DFT results

Crystal, Symmetry, Case, Functional, Remark, Result, lab value
Al3ScN4, No. 160, +0.75% (0001) biaxial strain, r²SCAN, -, lattice parameter a 3.190 angstrom; cell parameter along the c axis 31.38 angstrom; theoretical density 3.278 g/cc; mean NN distance 1.916 angstrom; min. Al–1NN distance 1.888 angstrom; maximum distance from Al to its first-shell neighbors 1.939 angstrom, -
AlIrZr, No. 194, -, r²SCAN+rVV10, -, ΔH_f -0.8 eV per atom, -
GaAsO4, F-43m, -, r²SCAN, -, lowest ω_opt(Γ) (< 0 if imaginary) -145.8 1/cm; average ε_∞ 2.217; polarization-averaged long-wavelength refractive index 1.489; birefringence Δn (n_e − n_o) 0.000, -
ZnAsSe2S, No. 2, lattice fixed to that of ZnPSe2S, rVV10, without LO-TO splitting, maximum zone-center phonon frequency (no LO-TO splitting) 380 1/cm, -
CdMg3STe3, No. 160, -, AM05, doubtful: it includes the strain energy of another functional's geometry, ΔH_f -0.8 eV per atom, -
NiCdC2O6, No. 148, +1% (0001) biaxial strain, TASK, -, calculated band gap E_g 2.8 eV, -
LaYCoNiSe6, R3, -, GGA-PBEsol, -, "electronic DOS in a window of about ±0.4 eV centered on the Fermi energy 0.589 states/eV per atom; modulus of rigidity (Hill average) 23.43 GPa; Young's modulus (Voigt–Reuss–Hill average) 64.85 GPa; maximum zone-centre vibrational frequency of the computational cell 216.8 1/cm; energy of mixing ΔE_mix (reference states: La2CoNiSe6 and Y2CoNiSe6, both in space group R-3) 9.971 meV atom⁻¹; polycrystalline Poisson's ratio ν (Hill average) 0.384", -
tetragonal SiS2, -, -, r²SCAN, -, volume 22 Å³ per atom, volume = 21.34 Å³/atom (diffraction)